Formula, Symmetry, Case, Method, Remark, Result, measured
TaP, "P-6m2, No. 187", under biaxial strain of +1.2% in the (0001) plane, r2SCAN meta-GGA, -, calculated VBM–CBM gap 0.00 eV, "unstrained TaP (I41md): band gap = 0 eV (metallic, no gap)"
PtSn4, "Ccce, No. 68", -, rev-vdW-DF2, -, N(E) within ~0.2 eV of EF 0.336 states/eV per atom, -
In6GaTe6Se, "R3m, No. 160", under biaxial strain of +1% in the (0001) plane, DFT (PBE), -, N(E) within ~0.4 eV of EF 0.405 states/eV per atom, -
Cd2SeTe, "R-3m, No. 166", uniaxial strain ε = +2.4% along [0001], DFT (PBEsol), -, N(E) within ~0.2 eV of EF 0.307 states/eV per atom; ⟨vF⟩ 5.182 10⁵ m/s; E_strain 2.548 meV atom⁻¹; uniaxial tensile stress (negative in compression) 1.462 GPa, -
Si8Ge7C, F-43m, -, DFT (PBEsol), -, N(E) within ~0.4 eV of EF 0.104 states/eV per atom, -
Ba3TaTi2O9, "P4/mmm, No. 123", -, DFT (PBEsol), doubtful: it includes the strain energy of another functional's geometry, formation energy per atom -3.17 eV per atom, -
Li5SbO5, "C2/m, No. 12", uniaxial strain ε = +3% along [001], DFT (PBEsol), -, E_strain 4.608 meV atom⁻¹; uniaxial tensile stress (negative in compression) 5.268 GPa, -
Cd5HgSe6, Cm, -, Stillinger-Weber (force field), -, V/N 27.8 Å³/atom, -
Al2NP, "P-6m2, No. 187", -, r2SCAN+D3(BJ), -, CBM effective mass 0.21 m₀, -
Sb4AlP5, "R3m, No. 160", -, r2SCAN meta-GGA, doubtful: the gap is so narrow that the bands may be inverted, directionally averaged hole effective mass (harmonic mean) 1.236 m₀, -
SiC, "P6_3/mmc, No. 194", -, GFN1-xTB (tight binding), -, ΔE relative to R3m 855.9 meV atom⁻¹, -
RuSbAs, "Pmn2_1, No. 31", under biaxial strain of -1% in the (010) plane, PET-OMat-S (machine-learned potential), -, V/N 19.2 Å³/atom, -
InGa3O6, "Cm, No. 8", under 6 GPa, HSE06@PBE, -, calculated VBM–CBM gap 3.61 eV, (In0.25Ga0.75)2O3 (alloy): band gap = 4.55 eV (film)
cubic Sr2ZnMoO6, -, under biaxial strain of -2% in the (110) plane, DFT (PBE), -, density 5.705 g/cm³; average distance from each atom to its closest neighbor 2.097 Å; shortest bond length from O to its first coordination sphere 1.905 Å; longest O bond length in the first coordination shell 2.085 Å; out-of-plane strain normal to (110) 1.733 %, -
CuAlTe2, -, ultrathin sheet, DFT (PBEsol), doubtful, directionally averaged hole effective mass (harmonic mean) 0.358 m₀, -
CO2, "P6_222, No. 180", under 6 GPa, DFT (PBEsol), -, calculated VBM–CBM gap 6.47 eV, -